First-principles data

DFT (PBEsol) gives BeMg3SeTe3 (P3m1, trigonal) a directional harmonic mean hole mass ⟨1/mh*⟩⁻¹ of 0.444 m_e, a modulus of rigidity (Hill average) of 15.00 GPa, an E_VRH of 40.25 GPa, a second-order elastic constant C11 of 61.86 GPa and a second-order elastic constant C12 of 31.32 GPa. vdW-DF3-opt1 predicts that La2AsTe (R-3m) (+1% biaxial strain in the (11-20) plane) has a calculated band-gap energy of 0.0 eV. AM05 gives GaAl4N5 (Imm2, orthorhombic) (remark: doubtful) an effective mass of electrons of 0.37 m_e. r2SCAN meta-GGA predicts that Cd5STe4 (I-4) has a cell volume per atom of 33 Å³ per atom. r²SCAN+D3(BJ) predicts that TiPt2Se3Te3 (P3m1) has a cell volume per atom of 24 Å³ per atom. PBEsol+D3(BJ) gives RbCuO2 (Cmcm, orthorhombic) a cell volume per atom of 18 Å³ per atom. In experiments on it, the volume is 19.50 Å³/atom (diffraction). PBEsol+DMFT gives LaRhGe3 (I4mm, tetragonal) a calculated band-gap energy of 0.0 eV. In the lab, LaRhGe3 (I4mm) shows a band gap of 0 eV (a metal, no gap). DFT (PBEsol) predicts that LiSc2TaO6 (R3, rhombohedral) (biaxially strained by +1.5% in the (0001) plane) has a cell volume per atom of 12 Å³ per atom.